{"compound": "CuZr", "space_group": "Pm-3m", "system": "-3% biaxial strain in the (111) plane", "method": "PBE", "remark": "doubtful", "net spin moment [μ_B/atom]": 0.18}
{"compound": "Sr2FeSbO6", "space_group": "#12", "method": "r²SCAN", "net spin moment [μ_B/atom]": 0.00}
{"compound": "Sr2ZrRuO6", "space_group": "I4/m", "system": "+2.4% uniaxial strain along [100]", "method": "rev-vdW-DF2", "net spin moment [μ_B/atom]": 0.20}
{"compound": "Mn2InSb", "space_group": "#187", "method": "PBE", "net spin moment [μ_B/atom]": 1.12}
{"compound": "Be7EuAu3", "space_group": "#167", "method": "PBE+U", "net spin moment [μ_B/atom]": 0.64}
{"compound": "CrNiTe2", "space_group": "#164", "system": "+3% uniaxial deformation along [11-20]", "method": "PBE", "net spin moment [μ_B/atom]": 0.68}
{"compound": "chromium diselenide", "system": "atomically thin sheet, +2% in-plane uniaxial strain perpendicular to the shortest lattice vector", "method": "LDA", "net spin moment [μ_B/atom]": 0.70}
{"compound": "Ba2FeSnO6", "space_group": "#65", "method": "PBEsol", "net spin moment [μ_B/atom]": 0.37}
{"compound": "Co2RuO4", "space_group": "#74", "system": "-2% uniaxial deformation along [010]", "method": "PBE", "net spin moment [μ_B/atom]": 0.38}
{"compound": "Ti4CrAlN2", "space_group": "#187", "system": "+0.5% uniaxial deformation along [0001]", "method": "r²SCAN", "net spin moment [μ_B/atom]": 0.36}
{"compound": "TaMoIn6", "space_group": "#123", "system": "ε_biax = +1.5% in the (100) plane", "method": "PBE", "net spin moment [μ_B/atom]": 0.12}
{"compound": "FeCoPdNi", "space_group": "#47", "method": "RPBE", "net spin moment [μ_B/atom]": 1.45, "measured": "Fe0.25Co0.25Ni0.25Pd0.25 (alloy, Fm-3m): saturation moment per atom 1.458 μB (50 K, isothermal magnetization curve)"}
{"compound": "Co2PCl", "space_group": "#160", "method": "LDA", "remark": "doubtful: it relaxed to a cell whose proportions differ from the given one's by over 8%", "net spin moment [μ_B/atom]": 0.28}
{"compound": "CoAgCu2", "space_group": "C2/m", "system": "+1% biaxial strain in the (001) plane", "method": "PBE", "net spin moment [μ_B/atom]": 0.40}
{"compound": "dicobalt boride", "space_group": "#140", "method": "PBEsol", "net spin moment [μ_B/atom]": 0.55, "measured": "net moment 0.54 μB/atom (at a low temperature, by magnetometry, on a single crystal)"}
{"compound": "FeCo2Ni", "space_group": "#123", "system": "lattice fixed to that of FePt2Ni", "method": "vdW-DF-C09", "net spin moment [μ_B/atom]": 1.75}
{"compound": "bismuth ferrite", "space_group": "#161", "system": "ε_biax = +1% in the (0001) plane", "method": "WC", "remark": "not the ground state", "net spin moment [μ_B/atom]": 0.64, "measured": "BiFeO3 (perovskite): saturation moment per atom 0.01 μB (in a saturating field, 5 K, weak ferromagnetism of canted antiferromagnet, epitaxial film, SQUID magnetometry)"}
{"compound": "Li2TiMn3O8", "space_group": "#36", "method": "r²SCAN", "net spin moment [μ_B/atom]": 0.00}
{"compound": "ThCr2Si2-type LaCo2P2", "method": "RPBE", "net spin moment [μ_B/atom]": 0.17, "measured": "net moment 0.184 μB/atom (at 2 K, from Arrott plots of the magnetisation, on a single crystal)"}
{"compound": "MnCoNi2", "space_group": "#47", "method": "LDA", "remark": "not the ground state", "net spin moment [μ_B/atom]": 0.89}
{"compound": "sodium ferrate", "space_group": "#63", "method": "PBEsol", "net spin moment [μ_B/atom]": 0.29}
{"compound": "CoCuAl2", "space_group": "#123", "method": "PBE", "net spin moment [μ_B/atom]": 0.05}
{"compound": "Ir3Co7", "space_group": "#156", "system": "+1% (0001) biaxial strain, out-of-plane dimension fixed", "method": "PBEsol", "net spin moment [μ_B/atom]": 1.15}
{"compound": "LaFeO2S", "space_group": "#123", "method": "LAK", "net spin moment [μ_B/atom]": 0.89}
{"compound": "MnVN2", "space_group": "R-3m", "method": "PBEsol", "net spin moment [μ_B/atom]": 0.79}
{"compound": "Ag2MnFeO3", "space_group": "#19", "method": "PBE+U", "net spin moment [μ_B/atom]": 0.14}
{"compound": "ferrous chloride", "space_group": "#12", "system": "lattice fixed to that of MnCl2", "method": "PBE+D2", "net spin moment [μ_B/atom]": 0.00, "measured": "unstrained FeCl2 (R-3m): saturation moment per atom 1.467 μB (single crystal, in a saturating field, 4.2 K, saturation magnetisation above the metamagnetic transition)"}
{"compound": "CrTaSe4", "system": "sheet, +1.6% uniaxial strain along a shortest lattice vector", "method": "optB88-vdW", "net spin moment [μ_B/atom]": 0.44}
{"compound": "Pb2MnB2O6", "space_group": "#14", "method": "r²SCAN", "net spin moment [μ_B/atom]": 0.00}
{"compound": "manganese phosphide", "space_group": "#194", "method": "rSCAN", "remark": "not the ground state", "net spin moment [μ_B/atom]": 1.46, "measured": "MnP (MnP type, Pnma): saturation moment per atom 0.645 μB (in a saturating field, ferromagnetic state; metamagnetic below 50 K)"}
{"compound": "Li3Cu4NbO8", "space_group": "#12", "system": "-2.4% uniaxial deformation along [001]", "method": "PBEsol", "net spin moment [μ_B/atom]": 0.13}
{"compound": "HfVO4", "space_group": "#115", "method": "mBJ", "net spin moment [μ_B/atom]": 0.17}